Computed values

Tl6SiGeF14 (space group Cmmm), at 1.5 GPa
functional: HSE06@PBE
calculated band gap: 4.56 eV

Ni$_8$GeSi$_3$ (space group Imm2, #44), at 4 GPa
functional: r2SCAN
calculated band gap: 0.00 eV

Pt$_3$B (space group Pnma, #62)
functional: r2SCAN
calculated band gap: 0.00 eV

AgCoO2 (space group R-3m), +1.5% uniaxial strain along [0001], other dimensions held
functional: HSE06
remark: doubtful: the step to a band edge, which was taken from another method's bands, may not hold here
calculated band gap: 2.66 eV

CuAlO2 (space group P4/mmm)
functional: r2SCAN+rVV10
calculated band gap: 0.00 eV

Ru$_2$IrNi$_2$Al$_5$ (space group P4mm, #99)
functional: PBE
calculated band gap: 0.00 eV

Ge$_2$STe (space group R3m, #160), +0.5% biaxial strain in the (10-10) plane
functional: HSE06@PBE
calculated band gap: 0.49 eV

spinel silicon nitride, at 16 GPa
functional: HSE03
calculated band gap: 4.59 eV
measured: Si3N4 (cubic spinel, Fd-3m) at ambient pressure: band gap = 4.8 eV (powder, soft X-ray absorption and emission spectroscopy)

H$_3$AlSe$_3$ (space group P2$_1$2$_1$2$_1$, #19)
functional: HSE06@PBE
calculated band gap: 2.44 eV

V$_2$RuFe (space group P4/mmm, #123), -0.8% biaxial strain in the (100) plane
functional: RPBE
calculated band gap: 0.00 eV

In$_3$AlN$_4$ (space group Pm, #6)
functional: HSE06
calculated band gap: 1.45 eV

InAl$_5$N$_6$ (space group Cm, #8)
functional: r2SCAN
calculated band gap: 3.19 eV

rutile (titanium dioxide)
functional: WC
calculated band gap: 1.85 eV
measured: band gap = 3.0 eV (rutile, bulk)

Mg$_2$ScGa$_3$O$_8$ (space group Cm, #8), +1.5% biaxial strain in the (001) plane
functional: PBE
calculated band gap: 2.43 eV

spinel magnesium gallate
functional: PBE
calculated band gap: 3.37 eV

Cs2TlGaCl3F3 (space group R3m)
functional: HSE06@PBE
calculated band gap: 2.14 eV

RbTlTe$_2$ (space group P6$_3$/mmc, #194), on the lattice of RbBiTe2
functional: WC
calculated band gap: 0.00 eV

wurtzite InAs (space group P63mc)
functional: HSE06
calculated band gap: 0.19 eV
measured: InAs (wurtzite, P63mc): band gap = 0.48 eV (nanostructure, 10 K, polarized photocurrent spectroscopy)

SnSi$_6$C$_7$ (space group R3m, #160), +1.5% uniaxial strain along [1-100]
functional: PBE+D3
calculated band gap: 0.72 eV

Ba$_2$SnTiO$_6$ (space group P4mm, #99), started as P4mm
functional: r2SCAN
calculated band gap: 3.03 eV

Sr$_2$CaF$_6$ (space group Immm, #71)
functional: r2SCAN0
calculated band gap: 10.27 eV

GaAl$_4$Sb$_5$ (space group R3m, #160), +1.5% biaxial strain in the (0001) plane
functional: LDA
calculated band gap: 0.41 eV
measured: Al0.8Ga0.2Sb (alloy, F-43m): band gap = 1.49 eV (300 K, cast ingot, p-type 8.6e17 to 2.8e18 cm-3, optical)

GaTe (gallium telluride), atomically thin sheet, +6% uniaxial strain in its plane, at right angles to a shortest lattice vector, other dimensions held
functional: PBE
calculated band gap: 0.96 eV

HfZrO$_4$ (HZO) (space group R$\bar{3}$m, #166)
functional: r2SCAN
calculated band gap: 3.97 eV